{"formula": "cubic Sr4SO3", "sg": "P-43m, #215", "xc": "r2SCAN meta-GGA", "atomic volume [A^3/atom]": 24.9}
{"formula": "Hf2TaMoS8", "sg": "P3m1", "xc": "r2SCAN+rVV10", "atomic volume [A^3/atom]": 20.4}
{"formula": "hexagonal Ta2Nb2MoP5", "sg": "P-6m2, #187", "case": "ordered, space group P-6m2, 20% unlike pairs", "xc": "PET-OMAD-S (machine-learned potential)", "atomic volume [A^3/atom]": 15.2}
{"formula": "tetragonal Ti2MoPt", "sg": "P4/mmm, #123", "xc": "r2SCAN meta-GGA", "atomic volume [A^3/atom]": 15.6}
{"formula": "orthorhombic Ba4CuAgSi6", "sg": "Fmm2, #42", "xc": "r2SCAN meta-GGA", "atomic volume [A^3/atom]": 26.0}
{"formula": "rhombohedral KAgC2N2", "sg": "R-3m, #166", "experiment": "KAgC2N2 (P-31c): volume = 23.02 Å³/atom (diffraction)", "xc": "PET-MAD-S 1.6 (machine-learned potential)", "atomic volume [A^3/atom]": 23.8}
{"formula": "AuAgCu2In", "sg": "R3m", "xc": "DFT (PBEsol)", "atomic volume [A^3/atom]": 16.0}
{"formula": "tetragonal FrRb2VTe4", "sg": "I-42m, #121", "xc": "r2SCAN meta-GGA", "atomic volume [A^3/atom]": 45.1}
{"formula": "γ′-trinickel aluminide", "xc": "EAM (force field)", "atomic volume [A^3/atom]": 12.1}
{"formula": "LiS", "sg": "F-43m", "xc": "BEEF-vdW", "atomic volume [A^3/atom]": 20.7}
{"formula": "orthorhombic Hf4Pt4BiSb3", "sg": "Fmm2, #42", "xc": "r2SCAN+D3(BJ)", "atomic volume [A^3/atom]": 23.0}
{"formula": "orthorhombic NiZn2O4", "sg": "Imma, #74", "case": "-1.5% (010) biaxial strain", "xc": "DFT (PBEsol)", "atomic volume [A^3/atom]": 9.9}
{"formula": "triclinic MnCoPd2Ni8", "sg": "P-1, #2", "xc": "DFT (PBEsol)", "atomic volume [A^3/atom]": 11.3}
{"formula": "rhombohedral Ti3Ni4", "sg": "R-3, #148", "experiment": "volume = 13.23 Å³/atom (diffraction)", "xc": "r2SCAN meta-GGA", "atomic volume [A^3/atom]": 12.9}
{"formula": "tetragonal Mn7Fe", "sg": "I4/mmm, #139", "xc": "SevenNet-0 (machine-learned potential)", "atomic volume [A^3/atom]": 10.8}
{"formula": "Mg2TiO4", "sg": "Imma", "case": "-1.6% biaxial strain in the (010) plane", "xc": "PET-OMAD-S (machine-learned potential)", "atomic volume [A^3/atom]": 10.5}
{"formula": "C8H18N2O4", "sg": "C2/m", "case": "at 4 GPa", "experiment": "C8H18N2O4 (C2/m) at ambient pressure: volume = 8.38 Å³/atom (298 K, diffraction)", "xc": "r2SCAN+D3(BJ)", "atomic volume [A^3/atom]": 6.8}
{"formula": "CoAu5Ga2Bi2", "sg": "P3m1", "xc": "DFT (PBEsol)", "atomic volume [A^3/atom]": 20.5}
{"formula": "rhombohedral Zn2LaBiO6", "sg": "R-3, #148", "xc": "DFT (PBEsol)", "atomic volume [A^3/atom]": 14.2}
{"formula": "monoclinic ordered Cd0.75Hg0.25Se", "sg": "Pm, #6", "case": "-3.6% (100) biaxial strain", "xc": "DFT-LDA", "atomic volume [A^3/atom]": 26.6}
{"formula": "AgSeO3", "sg": "P21/m", "xc": "DFT (PBEsol)", "atomic volume [A^3/atom]": 12.1}
{"formula": "monoclinic V8CrMo3", "sg": "C2/m, #12", "case": "+1.5% (100) biaxial strain", "xc": "r2SCAN meta-GGA", "atomic volume [A^3/atom]": 13.8}
{"formula": "monoclinic Pd5Si2", "sg": "C2/c, #15", "case": "P = 2 GPa", "xc": "DFT (PBEsol)", "atomic volume [A^3/atom]": 14.2}
{"formula": "tetragonal CsSrBi", "sg": "P4/nmm, #129", "case": "P = 2 GPa", "xc": "HSE06 hybrid DFT", "atomic volume [A^3/atom]": 45.5}